Simulation summary

We ran MN12-L on rhombohedral Ba2BiTaO6 [R-3] (+1% biaxial strain in the (10-10) plane) (remark: doubtful: the cells may differ in a second way, such as a distortion that only some of them made, so their differences needn't come from the stated change) and found that its calculated band gap is 3.0 eV. As measured, Ba2BiTaO6 (R-3) has a band gap of 3.2 eV (film, 40 nm, optical absorption).
When monoclinic Hf3TaS6Te2 [C2/m] is calculated with DFT (LDA), the density of states within about 0.4 eV of the Fermi level is 0.359 states/eV per atom.
When NbGa3 [I4/mmm] (-0.8% uniaxial strain along [001]) is calculated with PBEsol+SOC, the density of states within about 0.2 eV of the Fermi level is 0.156 states/eV per atom and the mean Fermi velocity is 3.344 10⁵ m/s.
We ran DFT-r2SCAN on tetragonal Ti3Cu [I4/mmm] and found that its energy of formation is 0.0 eV per atom.
We ran DFT-HSE06 on MoPt [Pmma] (-2.4% biaxial strain in the (010) plane, other dimensions held) and found that its calculated band gap is 0.0 eV.
When monoclinic ordered In0.6Ga0.2Al0.2P [Cm] is calculated with r2SCAN-L (remark: doubtful: it includes the strain energy of another functional's geometry), the energy of mixing from Ga4AlP5 and In4AlP5 in the Imm2 structure is 8.160 meV/atom.
When hexagonal ordered Rb0.5Cs0.5InSe2 [P-6m2] is calculated with TM, the volume is 29 Å³ per atom.
We ran r2SCAN+rVV10 on β-krypton difluoride and found that its energy of formation is -0.1 eV per atom. As measured, KrF2 (solid) has a formation enthalpy of 15.5 kJ/mol (298 K).